DFT results

Compound; Space group; Case; Theory; Remark; Highest optical phonon frequency at Γ [1/cm]; experimental value
SO2 (sulfur(IV) oxide); P1, no. 1; at 2 GPa; rVV10; without LO-TO splitting; 1207; SO2 (Aea2) at ambient pressure: highest zone-centre phonon = 1322 cm⁻¹ (infrared absorption)
8H-zinc(II) sulfide; P6_3mc, no. 186; at 6 GPa; DFT (r2SCAN); without LO-TO splitting; 371; ZnS (F-43m) at ambient pressure: highest zone-centre phonon = 278 cm⁻¹ (at 16 K, by Raman scattering)
Cs2PbCl2Br2; I4/mmm, no. 139; -; SevenNet-0 (machine-learned potential); without LO-TO splitting; 117; -
Ta2ZrCN2; P3m1, no. 156; -; PET-MAD-S 1.6 (machine-learned potential); without LO-TO splitting; 607; -
TiPt2Ga; P6_3/mmc, no. 194; -; DFT-PBEsol; without LO-TO splitting; 246; -
GaAl6BN8; P-4m2, no. 115; -; DFT (r2SCAN); without LO-TO splitting; 843; -
KInO2; P6_3/mmc, no. 194; -; DFT (LDA); without LO-TO splitting; 510; -
ScI3 (scandium triiodide); R-3, no. 148; -; DFT (LDA); without LO-TO splitting; 264; -
Cs4AuCuAs2; C2/m, no. 12; -; DFT (r2SCAN); without LO-TO splitting; 263; -
MgNiO2; I4_1/amd, no. 141; +1% biaxial strain in the (001) plane; hybrid DFT (HSE06); "not the ground state; without LO-TO splitting"; 527; -
WSn2; I4/mcm, no. 140; -; PET-OMAD-S (machine-learned potential); without LO-TO splitting; 204; -
Sn2Si3; Cm, no. 8; -; DFT-PBEsol; without LO-TO splitting; 466; -